Simulation summary

Mg2STe (I-42d) was studied in HSE06, where its average volume per atom equals 28 Å^3/atom.
NbRuCo (P6₃/mmc) was studied in r²SCAN, where its average volume per atom equals 14 Å^3/atom.
TiAu₂ (P6/mmm) was studied in GGA-PBEsol, where its average volume per atom equals 17 Å^3/atom. Experimentally, TiAu2 (I4/mmm) has a volume of 16.74 Å³/atom (diffraction).
Within r²SCAN, MoPt₂Pd₂ (C2/m) is found to have an average volume per atom of 15 Å^3/atom.